Simulation summary

PET-OMat-S (machine-learned potential) run on MgZn3O4 (space group P3m1) (remark: without LO-TO splitting) finished: ω_max(Γ) = 574 cm^-1
LDA+SOC run on rock-salt ScP (space group Fm-3m) (remark: without LO-TO splitting) finished: ω_max(Γ) = 333 cm^-1
non-SCC DFTB (tight binding) run on silicon dioxide (space group P6322) (remark: without LO-TO splitting) finished: ω_max(Γ) = 1241 cm^-1 [experimental value: SiO2 (P42/mnm): highest zone-centre phonon 966.2 cm⁻¹ (Raman)]
PET-OMAD-S (machine-learned potential) run on Ba5Ge3H (space group I4/mcm) (remark: without LO-TO splitting) finished: ω_max(Γ) = 705 cm^-1
PBE run on TaS2, sheet (remark: without LO-TO splitting) finished: ω_max(Γ) = 385 cm^-1
PBEsol run on tetragonal strontium dicarbide (remark: without LO-TO splitting) finished: ω_max(Γ) = 1839 cm^-1 [experimental value: highest zone-centre phonon 1847 cm⁻¹ (powder, Raman)]
MACE-MPA-0 (machine-learned potential) run on MnFe2Pt9 (space group P4/mmm) (remark: without LO-TO splitting) finished: ω_max(Γ) = 200 cm^-1
PET-MAD-S 1.6 (machine-learned potential) run on In2GaAl2As5 (space group R3m) (remark: without LO-TO splitting) finished: ω_max(Γ) = 375 cm^-1
MACE-MPA-0 (machine-learned potential) run on Ga6P5As (space group Cm) (remark: without LO-TO splitting) finished: ω_max(Γ) = 402 cm^-1
PET-OMat-S (machine-learned potential) run on Hf2ZrCr2N5 (space group I4/mmm) (remark: without LO-TO splitting) finished: ω_max(Γ) = 612 cm^-1
PET-OMAD-S+D3(BJ) (machine-learned potential) run on HgZnS2 (space group P3m1), +0.5% biaxial strain in the (10-10) plane (remark: without LO-TO splitting) finished: ω_max(Γ) = 337 cm^-1
PBEsol run on magnesia (space group P42/mnm), on the lattice of ZnO (remark: without LO-TO splitting) finished: ω_max(Γ) = 613 cm^-1 [experimental value: unstrained MgO (rocksalt, Fm-3m): highest zone-centre phonon 396.5 cm⁻¹ (single crystal, 295 K, infrared reflectance)]
PBEsol run on indium monotelluride, 2D form (remark: without LO-TO splitting) finished: ω_max(Γ) = 206 cm^-1
PET-MAD-S 1.6 (machine-learned potential) run on TiSiC2 (space group P3m1), -1% uniaxial strain along [0001] (remark: without LO-TO splitting) finished: ω_max(Γ) = 790 cm^-1
RPBE run on h-scandium mononitride (remark: without LO-TO splitting) finished: ω_max(Γ) = 487 cm^-1 [experimental value: ScN (Fm-3m): highest zone-centre phonon 340.7 cm⁻¹ (film, spectroscopic ellipsometry)]
LAK run on ZB gallium(III) arsenide (remark: without LO-TO splitting) finished: ω_max(Γ) = 259 cm^-1 [experimental value: highest zone-centre phonon 268.2 cm⁻¹ (far-infrared ellipsometry)]